DFT results

When ordered BiSbSe1.5Te1.5 [Cm, #8] is calculated with PBE+D3(BJ), the lattice constant a is 7.286 Å, the lattice constant b is 4.206 Å, the lattice constant c is 19.58 Å, the density is 7.147 g/cm³, the mean distance to the nearest neighbour is 2.977 Å and the mean distance from Bi to its 6 nearest neighbours is 3.009 Å. We ran PBE on ordered Sn0.5Si0.5O2 [C222_1, #20] and found that its lattice constant a is 7.428 Å, its lattice constant b is 7.431 Å, its lattice constant c is 7.570 Å, its density is 3.351 g/cm³, its mean distance to the nearest neighbour is 1.700 Å and its shortest distance between two atoms is 1.649 Å. We ran r²SCAN on an isolated sheet of ordered SnS1.5Se0.5 and found that its lattice constant a is 3.715 Å, its lattice constant b is 12.84 Å, its mean distance to the nearest neighbour is 2.592 Å, its height between the outermost atoms is 3.353 Å and its mean distance from Sn to its 6 nearest neighbours is 2.610 Å. When Ca2Ge [I4/mmm, #139] (with +1.5% equibiaxial strain applied parallel to (001)) is calculated with PBE, the lattice constant a is 5.174 Å and the lattice constant c is 7.184 Å. We ran PBEsol on VSbO5 [Pm, #6] and found that its lattice constant a is 3.810 Å, its lattice constant b is 3.678 Å, its lattice constant c is 6.585 Å, its density is 4.734 g/cm³, its mean distance to the nearest neighbour is 1.831 Å and its mean distance from V to its 6 nearest neighbours is 1.914 Å. When germanium at the silicon position (9-fold site) in Os2Si3 [Pbcn, #60] (1 out of 24) is calculated with PBEsol, the lattice constant a is 11.15 Å, the lattice constant b is 8.989 Å, the lattice constant c is 5.590 Å, the mean distance from the doped site to its 9 nearest neighbours is 2.665 Å and the change in volume per atom is 0.379 %. We ran rev-vdW-DF2 on TaWS4 [P-6m2, #187] and found that its lattice constant a is 3.247 Å and its lattice constant c is 12.30 Å. When TaNb2N3 [R32] is calculated with PBE, the lattice constant a is 5.123 Å, the lattice constant c is 8.664 Å, the density is 10.34 g/cm³, the mean distance to the nearest neighbour is 2.231 Å and the shortest distance between two atoms is 2.230 Å. We ran r²SCAN on TiMoC2 [R-3m, #166] and found that its lattice constant a is 3.055 Å and its lattice constant c is 15.15 Å. We ran PBEsol on tungsten at the titanium position in Ti2AlN MAX phase (1 out of 16) and found that its lattice constant a is 2.956 Å, its lattice constant c is 13.55 Å, its mean distance from the doped site to its 3 nearest neighbours is 2.114 Å and its change in volume per atom is -0.395 %. We ran PBEsol on bismuth at the tin position in KLiSnN2 [P-4m2, #115] (1 out of 6) and found that its lattice constant a is 3.738 Å, its lattice constant c is 6.234 Å, its mean distance from the doped site to its 4 nearest neighbours is 2.215 Å and its change in volume per atom is 2.474 %. We ran PBE on calcium at the lanthanum position in LaIn3 [Pm-3m, #221] (1 out of 8) and found that its lattice constant a is 4.796 Å, its mean distance from the doped site to its 12 nearest neighbours is 3.362 Å and its change in volume per atom is -0.291 %. We ran PBEsol on Ti2MoAl [Fm-3m, #225] and found that its lattice constant a is 6.287 Å. We ran PBEsol on ordered Hf0.25Zr0.25Ti0.5O2 [I-4, #82] and found that its lattice constant a is 4.937 Å and its lattice constant c is 10.37 Å. We ran PBEsol on Hg3S2Te [P3m1, #156] and found that its lattice constant a is 4.304 Å and its lattice constant c is 10.62 Å. When demicheleite-(I) (BiSI) [Pnma] is calculated with r²SCAN, the lattice constant a is 8.775 Å, the lattice constant b is 4.197 Å, the lattice constant c is 10.67 Å, the density is 6.217 g/cm³, the mean distance to the nearest neighbour is 2.796 Å and the shortest distance between two atoms is 2.588 Å. As measured, it has a = 8.516, b = 4.176, c = 10.264 Å (powder, 300 K, synchrotron XRD, on the paper's own axes) and a density of 6.6 g/cm³ (paraelectric phase I).